Calculated properties

As measured, Cu (Fm-3m) has a bulk modulus of 140 GPa (fcc). Calculations on Cu (space group Fm-3m) with PBE+SOC yield a bulk modulus of 146 GPa. As measured, MoS2 (P63/mmc) at ambient pressure has a bulk modulus of 53.4 GPa (powder, energy-dispersive synchrotron XRD in a diamond anvil cell). With rev-vdW-DF2, we obtain for 2H-moly disulfide (space group #194) (P = 1 GPa) a bulk modulus of 67 GPa. Calculations on ZrNi6Ge3Si3 (space group P-6m2) with PET-OMat-S (machine-learned potential) yield a bulk modulus of 153 GPa. With PET-OMAD-S (machine-learned potential), we obtain for yttrium digermanate (space group #12) a bulk modulus of 125 GPa. As measured, ZnSe (F-43m) has a bulk modulus of 62.4 GPa. With PBE+D3(BJ), we obtain for zinc-blende ZnSe (space group #216) a bulk modulus of 63 GPa. As measured, unstrained InN (Fm-3m) has a bulk modulus of 170 GPa. Calculations on rock-salt indium mononitride (same cell size and shape as HfN) with PBEsol yield a bulk modulus of 286 GPa. With PET-OMat-S (machine-learned potential), we obtain for Hf6CoNi3Si6 (space group Cm) a bulk modulus of 166 GPa. Calculations on ordered Sr0.5Ba0.5F2 (space group #123) with PBEsol yield a bulk modulus of 66 GPa. Calculations on ordered Cd0.5Zn0.5O (space group #166) with SevenNet-0 (machine-learned potential) yield a bulk modulus of 156 GPa. Calculations on PbVCSn (space group P3m1) with PET-OMat-S (machine-learned potential) yield a bulk modulus of 63 GPa. With PET-MAD-S 1.6 (machine-learned potential), we obtain for NbMo (space group Cmmm) a bulk modulus of 145 GPa. When AgBr (Fm-3m) is measured, the bulk modulus is 40.7 GPa (298 K, adiabatic). Calculations on bromargyrite (silver monobromide) (P21/m before relaxation) with r²SCAN+D3(BJ)+SOC yield a bulk modulus of 49 GPa. Measurements on HgS (P3221) find a bulk modulus of 19.4 GPa (powder, high-pressure X-ray diffraction to 20 GPa). With LDA, we obtain for β-mercury(II) sulfide (space group #216) a bulk modulus of 67 GPa. Calculations on CaYPS (space group #123) with PBEsol yield a bulk modulus of 76 GPa. In experiments on TiO2 (rutile, P42/mnm), the bulk modulus is 216 GPa (298 K). With PBE, we obtain for titanium(IV) oxide (space group #227) a bulk modulus of 91 GPa. With PBE, we obtain for WP (space group P-6m2) a bulk modulus of 241 GPa. With LDA, we obtain for Ca2ZrSnO6 (space group P4/mmm) a bulk modulus of 177 GPa. Calculations on Na2InAl (space group F-43m) (on the lattice of Na2InGa) with SevenNet-l3i5 (machine-learned potential) yield a bulk modulus of 28 GPa. With PBE, we obtain for PbCd2S3 (space group #9) (Cc-type ordering) a bulk modulus of 40 GPa. With PET-OMat-S (machine-learned potential), we obtain for CdCuS2 (space group #160) a bulk modulus of 62 GPa. With SevenNet-0+D3(BJ) (machine-learned potential), we obtain for LiAgAu2Cl8 (space group #2) a bulk modulus of 15 GPa. Calculations on In2PSb (space group R3m) with PET-OMAD-S (machine-learned potential) yield a bulk modulus of 50 GPa. Measurements on Ni (Fm-3m) find a bulk modulus of 186 GPa (isothermal). Calculations on fcc nickel with PBEsol yield a bulk modulus of 231 GPa. In experiments on BP (F-43m), the bulk modulus is 165 GPa (cubic). With GFN1-xTB (tight binding), we obtain for zinc-blende BP (space group F-43m) a bulk modulus of 163 GPa.